Simulation summary

Formula, Space group, Case, Functional, Remark, Result, experiment
AlPtCoRu, "F4̄3m, cubic", -, GGA-PBEsol, -, D(E) averaged from about 0.2 eV below to about 0.2 eV above EF 0.978 states/eV per atom; mean magnitude of the group velocity on the Fermi surface 1.749 10⁵ m/s; electron spin polarization in an energy window around EF 15.90 %; highest spin moment of any atom 1.180 Bohr magnetons, -
FeCr₃, "P6₃/mmc, hexagonal", -, AM05, -, D(E) averaged from about 0.2 eV below to about 0.2 eV above EF 1.890 states/eV per atom, -
YbMn2Ge2, I4/mmm, +1.6% biaxial strain in the (001) plane, r²SCAN, not the ground state; 4f moments left out, D(E) averaged from about 0.2 eV below to about 0.2 eV above EF 0.379 states/eV per atom; electron spin polarization in an energy window around EF 1.61 %; highest spin moment of any atom 3.867 Bohr magnetons; strain energy 3.382 meV per atom; half-trace of the in-plane stress tensor (compression negative) 1.911 GPa, "YbMn2Ge2 (I4/mmm): ordered moment = 3.03 μB (for Mn, at 10 K, by neutron diffraction, on a powder)"
NbSi₄C₅, "R3m, rhombohedral", -, GGA-PBEsol, -, D(E) averaged from about 0.2 eV below to about 0.2 eV above EF 0.255 states/eV per atom, -
Ru₃Cr, "Imm2, orthorhombic", -, LDA, -, D(E) averaged from about 0.2 eV below to about 0.2 eV above EF 1.006 states/eV per atom; mean magnitude of the group velocity on the Fermi surface 4.045 10⁵ m/s, -
AlPtTa₆, "Pm3̄, cubic", -, LDA, -, D(E) averaged from about 0.2 eV below to about 0.2 eV above EF 1.276 states/eV per atom, -
InFeRuV, "F4̄3m, cubic", -, r2SCAN+SOC, "doubtful: a missing or small moment may come from starting with too little spin, or none", D(E) averaged from about 0.2 eV below to about 0.2 eV above EF 0.133 states/eV per atom, -
In₅Zr₄Zn, "P4/mmm, tetragonal", -, LAK, -, D(E) averaged from about 0.2 eV below to about 0.2 eV above EF 0.520 states/eV per atom, -